Calculated properties

Q: What does GGA-PBEsol give for SiP2O7 (P6_3/m) (under biaxial strain of +2% in the (0001) plane, other dimensions fixed)?
A: The mean nearest-neighbour distance is 1.553 Å, the d_min(O–first shell) is 1.522 Å and the longest O bond length in the first coordination shell is 1.574 Å.

Task: estimate the HSE06@PBE result for ordered Sn0.25Si0.75 (P2/m).
Answer: calculated Eg 0.7 eV

Q: What does GGA-PBEsol give for NbTa2C3 (Immm)?
A: The formation energy is -0.7 eV atom⁻¹.

Task: estimate the GGA-PBEsol result for InAu3Sb (P2/m).
Answer: atomic volume 22 Å³/atom

Q: What does LDA give for CdCuAg (Imma) (uniaxial strain ε = +1.5% along [001])?
A: The density of states N(E) averaged over approximately EF ± 0.2 eV is 0.346 states/eV per atom.

Q: What does PET-MAD-S 1.6 (machine-learned potential) give for HgMgSeTe (P3m1)?
A: The atomic volume is 32 Å³/atom.

Q: What does LDA give for rock-salt NdSe (Fm-3m)?
A: The magnetic moment is 1.9 μ_B/atom.

Q: What does revPBE+D3 give for BaCaSn2O6 (P4/mmm) (remark: doubtful: it includes the strain energy of another functional's geometry)?
A: The formation energy is -2.1 eV atom⁻¹.

Task: estimate the PBE+D3(BJ) result for Sn4ZrS10 (P-3m1).
Answer: harmonic average of the effective mass of holes over crystal directions 1.017 mₑ

Task: estimate the HSE06@PBE result for spinel Sn3N4.
Answer: calculated smallest direct gap 1.562 eV
In experiments on it, the band gap is 1.6 eV (powder, soft X-ray absorption and emission spectroscopy).

Q: What does vdW-DF-C09 give for w-BN?
A: The bulk elastic modulus is 381 GPa.
Measurements on it find a bulk modulus of 400 GPa (wurtzite, 300 K).

Q: What does GGA-PBE give for GaCuFeCr (P4mm) (P = 8 GPa)?
A: The calculated Eg is 0.0 eV.

Task: estimate the GGA-PBE result for Ni2PdPtGe4 (Pm) (uniaxial strain ε = -3% along [001]).
Answer: length of lattice vector a 5.657 Å, b 3.652 Å, c 5.884 Å, volumetric mass density 9.691 g/cm³, mean nearest-neighbour distance 2.438 Å and d_min(Ni–first shell) 2.440 Å

Q: What does GW (G0W0 from PBE) give for B2 RbCl (under biaxial strain of +3% in the (111) plane)?
A: The calculated smallest direct gap is 7.485 eV.
In the lab, unstrained RbCl (Fm-3m) shows a band gap of 8.3 eV.

Task: estimate the GGA-PBEsol result for CdPbH4 (P4/mmm).
Answer: density of states N(E) averaged over approximately EF ± 0.2 eV 0.134 states/eV per atom

Q: What does TPSS give for W2ZnCdO8 (P2) (uniaxial strain ε = +2.4% along [100]) (remark: doubtful)?
A: The harmonic average of the effective mass of holes over crystal directions is 1.060 mₑ.

Task: estimate the PET-OMat-S (machine-learned potential) result for vacancy-ordered double perovskite Cs2SnCl6 (Fm-3m).
Answer: atomic volume 35 Å³/atom
Measurements on Cs2SnCl6 (Fm-3m) find a volume of 30.97 Å³/atom (diffraction).

Q: What does GGA-PBEsol give for Ge3Sn (C2/m)?
A: The length of lattice vector a is 15.46 Å, the b is 4.158 Å, the c is 7.206 Å, the volumetric mass density is 5.439 g/cm³, the mean nearest-neighbour distance is 2.509 Å and the ∠(a, c) of the conventional cell is 117.4 °.

Q: What does PET-OMat-S (machine-learned potential) give for SnZrSr2O6 (I4/m) (P = 2.5 GPa)?
A: The atomic volume is 14 Å³/atom.

Task: estimate the r²SCAN result for a sheet of WSeTe.
Answer: CBM depth below vacuum 3.6 eV

Q: What does PET-OMat-S (machine-learned potential) give for Al2RhIr (P4/mmm) (under biaxial strain of +2% in the (001) plane, other dimensions fixed) (remark: without LO-TO splitting)?
A: The highest optical phonon frequency at Γ is 379 cm^-1.

Q: What does GW (G0W0 from PBE) give for ordered Mg0.5Zn0.5O (P3m1) (under biaxial strain of -4.5% in the (0001) plane, other dimensions fixed)?
A: The calculated smallest direct gap is 3.867 eV.
Experiment gives Mg0.5Zn0.5O (alloy, P63mc) a band gap of 4.5 eV (film).

Q: What does PBE+U give for Li2MnVO5 (P4/nmm)?
A: The atomic volume is 12 Å³/atom.

Task: estimate the GGA-PBEsol result for a 2D slab of Sn2HfSSe5 (biaxial strain ε∥ = -0.75%).
Answer: IP 5.8 eV